{"formula": "Mo2Se3Te", "sg": "P-6m2", "xc": "GW (G₀W₀@HSE06)", "calculated direct gap E_g,dir [eV]": 1.103, "measured": "Mo2Se3Te (alloy, P63/mmc): optical gap = 1.42 eV (1 layer, photoluminescence peak)"}
{"formula": "D022 MoNi3", "sg": "I4/mmm", "xc": "DFT-PBEsol", "average volume per atom [Å^3/atom]": 11, "measured": "MoNi3 (Pmmn): volume = 11.90 Å³/atom (diffraction)"}
{"formula": "HfPdAgSn", "sg": "F-43m", "xc": "DFT-PBEsol", "remark": "without LO-TO splitting", "highest optical phonon frequency at Γ [cm⁻¹]": 137}
{"formula": "InAuNiSn", "sg": "P3m1", "case": "+1.5% biaxial strain in the (11-20) plane, other dimensions held", "xc": "optB88-vdW", "N(E) within ~0.2 eV of E_F [states/eV per atom]": 0.584, "mean Fermi velocity ⟨v_F⟩ [10⁵ m/s]": 6.810, "average in-plane stress (tensile positive) [GPa]": 2.788}
{"formula": "Cu3PS4", "sg": "P-43m", "xc": "BLYP", "N(E) within ~0.2 eV of E_F [states/eV per atom]": 0.288, "G_H [GPa]": 28.68, "E_VRH [GPa]": 74.37, "elastic constant C11 [GPa]": 85.73, "elastic constant C12 [GPa]": 48.55, "elastic constant C44 [GPa]": 38.35}
{"formula": "anhydrous copper nitroprusside (FeCuC5N6O)", "xc": "DFT-PBEsol", "net magnetic moment μ [μ_B/atom]": 0.1}
{"formula": "Sn4AsSbBr2", "sg": "P2/m", "xc": "r2SCAN+rVV10+SOC", "formation energy [eV per atom]": -0.3}
{"formula": "CuAuIn4", "sg": "P4/mmm", "xc": "DFT (LDA)", "remark": "doubtful: it includes the strain energy of another functional's geometry", "formation energy [eV per atom]": -0.2}
{"formula": "Cu4S3O", "sg": "I-42m", "xc": "DFT-PBEsol", "average volume per atom [Å^3/atom]": 15}
{"formula": "BiTeBr", "sg": "P63mc", "xc": "r2SCAN50", "calculated direct gap E_g,dir [eV]": 3.566, "measured": "BiTeBr (P3m1): smallest direct gap = 0.5 eV (295 K, absorption edge)"}
{"formula": "K2CdPbO4", "sg": "P2/m", "xc": "DFT (LDA)", "calculated bandgap [eV]": 0.8}
{"formula": "L12-ordered PtFe3", "xc": "EAM (force field)", "highest Γ-point phonon frequency of the simulation cell [cm⁻¹]": 262.2}
{"formula": "Cd3HgZn2Te6", "sg": "P3m1", "xc": "AM05", "remark": "doubtful: the gap is so narrow that the bands may be inverted", "harmonic average of the effective mass of holes over crystal directions [mₑ]": 0.083}
{"formula": "PdIn", "sg": "Pm-3m", "case": "+1.6% uniaxial strain along [110], other dimensions held", "xc": "DFT (LDA)", "N(E) within ~0.2 eV of E_F [states/eV per atom]": 0.358, "mean Fermi velocity ⟨v_F⟩ [10⁵ m/s]": 9.780, "strain energy [meV atom⁻¹]": 2.441, "tension-positive uniaxial stress [GPa]": 3.013}
{"formula": "Fr2RbBiH2F4", "sg": "I4/mmm", "xc": "DFT-PBEsol", "calculated direct gap E_g,dir [eV]": 2.304}
{"formula": "RuIn3", "sg": "P42/mnm", "case": "strained +1.2% in shear between [001] and [110]", "xc": "LDA (VWN)", "calculated bandgap [eV]": 0.2}
{"formula": "chalcopyrite CdSnAs2", "xc": "DFT-PBEsol", "average volume per atom [Å^3/atom]": 28}
{"formula": "Heusler HfCo2Sn", "sg": "Fm-3m", "xc": "DFT-r2SCAN", "lattice constant a [angstrom]": 6.221, "density ρ [g/cc]": 11.45, "average nearest-neighbor distance [angstrom]": 2.694, "measured": "a = 6.218 Å (L2_1), density = 11.56 g/cm³ (AlCu2Mn type, X-ray density)"}
{"formula": "NaAgHgGeSSe3", "sg": "P1", "case": "ε_biax = +1% in the (010) plane", "xc": "DFT-r2SCAN", "strain energy [meV atom⁻¹]": 0.448, "average in-plane stress (tensile positive) [GPa]": 0.295}
{"formula": "InGa2TeSe2", "sg": "P3m1", "case": "ε_biax = +3.6% in the (0001) plane, all other strains zero", "xc": "HSE06+D3(BJ)", "calculated bandgap [eV]": 0.4}
{"formula": "RuCuBi2O6", "sg": "R3", "xc": "DFT-r2SCAN", "remark": "not the ground state; doubtful: this method may have relaxed the cell to another structure than the given one", "average volume per atom [Å^3/atom]": 13}
{"formula": "KPd2P2", "sg": "I4/mmm", "xc": "r2SCAN+SOC", "N(E) within ~0.2 eV of E_F [states/eV per atom]": 0.433}
{"formula": "Pb2Ge2STe3", "sg": "R3m", "case": "ε_biax = +3.6% in the (0001) plane", "xc": "DFT-r2SCAN", "remark": "without LO-TO splitting", "highest optical phonon frequency at Γ [cm⁻¹]": 189}
{"formula": "TiAu2In", "sg": "Fm-3m", "xc": "PET-OMAD-S (machine-learned potential)", "formation energy [eV per atom]": -0.3}